First-principles data

Task: estimate the r2SCAN result for RuTeSe in Pmn21 (remark: without LO-TO splitting).
Answer: highest Γ-point phonon frequency 252 cm⁻¹

Q: What does HSE06 give for In2Ga2AlAs5 in I-4m2 (+0.8% biaxial strain in the (001) plane) (remark: without LO-TO splitting)?
A: The highest Γ-point phonon frequency is 364 cm⁻¹.

Task: estimate the r2SCAN+D3(BJ) result for γ-dicalcium silicate in Pnma, No. 62 (remark: without LO-TO splitting).
Answer: highest Γ-point phonon frequency 943 cm⁻¹

Task: estimate the PBEsol result for LaIr2B2N in I4/mmm, No. 139 (+1.6% uniaxial strain along [001], other dimensions held) (remark: without LO-TO splitting).
Answer: highest Γ-point phonon frequency 1058 cm⁻¹

Q: What does r2SCAN give for TiAlO3 in R-3, No. 148 (+0.5% biaxial strain in the (0001) plane) (remark: without LO-TO splitting)?
A: The highest Γ-point phonon frequency is 728 cm⁻¹.

Task: estimate the MACE-MPA-0 (machine-learned potential) result for Ce2O2S in P-3m1, No. 164 (remark: without LO-TO splitting).
Answer: highest Γ-point phonon frequency 338 cm⁻¹

Task: estimate the PET-OMat-S+D3(BJ) (machine-learned potential) result for In2Ga2SSe3 in Pm, No. 6 (-3% biaxial strain in the (001) plane) (remark: without LO-TO splitting).
Answer: highest Γ-point phonon frequency 305 cm⁻¹

Q: What does LDA give for HfPtS4 in P-3m1, No. 164 (+2% biaxial strain in the (0001) plane, other dimensions held) (remark: without LO-TO splitting)?
A: The highest Γ-point phonon frequency is 329 cm⁻¹.

Task: estimate the MACE-MPA-0+D3(BJ) (machine-learned potential) result for LiSiNO in Pmmn (remark: without LO-TO splitting).
Answer: highest Γ-point phonon frequency 864 cm⁻¹

Q: What does PBEsol give for L21 Zr2TiAl (remark: without LO-TO splitting)?
A: The highest Γ-point phonon frequency is 276 cm⁻¹.

Q: What does HSE06 give for Ga4AlP2As3 in R3m, No. 160 (-3% biaxial strain in the (0001) plane) (remark: without LO-TO splitting)?
A: The highest Γ-point phonon frequency is 450 cm⁻¹.

Task: estimate the PBEsol result for YAuZn2Ga in I-4m2, No. 119 (remark: without LO-TO splitting).
Answer: highest Γ-point phonon frequency 264 cm⁻¹

Task: estimate the PET-MAD-S 1.6+D3(BJ) (machine-learned potential) result for SrIn2S2Se2 in Cccm (remark: without LO-TO splitting).
Answer: highest Γ-point phonon frequency 352 cm⁻¹

Q: What does PBEsol give for D022 niobium trialuminide in I4/mmm, No. 139 (remark: without LO-TO splitting)?
A: The highest Γ-point phonon frequency is 359 cm⁻¹.

Q: What does PBEsol give for ReB2-type RuB2 in P63/mmc (-1% uniaxial strain along [0001]) (remark: without LO-TO splitting)?
A: The highest Γ-point phonon frequency is 716 cm⁻¹.

Task: estimate the r2SCAN result for Y2LuAlO in P4/mmm, No. 123 (at 15 GPa) (remark: without LO-TO splitting).
Answer: highest Γ-point phonon frequency 538 cm⁻¹

Q: What does PET-OMat-S (machine-learned potential) give for Ta2FeCoNi4 in Cmmm, No. 65 (remark: without LO-TO splitting)?
A: The highest Γ-point phonon frequency is 254 cm⁻¹.

Q: What does PBEsol give for BaWF6 in Fm-3m, No. 225 (+2% uniaxial strain along [001], other dimensions held) (remark: without LO-TO splitting)?
A: The highest Γ-point phonon frequency is 616 cm⁻¹.

Task: estimate the PET-OMat-S (machine-learned potential) result for CaIn2SnO6 in R3 (remark: without LO-TO splitting).
Answer: highest Γ-point phonon frequency 571 cm⁻¹

Task: estimate the PBEsol result for Ba2LaTaO6 in R-3, No. 148 (+2.4% uniaxial strain along [1-100]) (remark: without LO-TO splitting).
Answer: highest Γ-point phonon frequency 763 cm⁻¹

Task: estimate the PBE0 result for Pb4SSe2Te in R3m, No. 160 (at 6 GPa) (remark: without LO-TO splitting).
Answer: highest Γ-point phonon frequency 225 cm⁻¹

Task: estimate the GFN1-xTB (tight binding) result for Ga2AlPAs2 in P3m1, No. 156 (remark: without LO-TO splitting).
Answer: highest Γ-point phonon frequency 363 cm⁻¹

Q: What does r2SCAN give for Al2Se2Te in I4_1md, No. 109 (at 4 GPa) (remark: without LO-TO splitting)?
A: The highest Γ-point phonon frequency is 456 cm⁻¹.

Task: estimate the PET-OMat-S (machine-learned potential) result for wurtzite zinc oxide (remark: without LO-TO splitting).
Answer: highest Γ-point phonon frequency 512 cm⁻¹
When it is measured, the highest zone-centre phonon is 552 cm⁻¹ (the silent B1 mode, at 10 K, by inelastic neutron scattering, on a single crystal).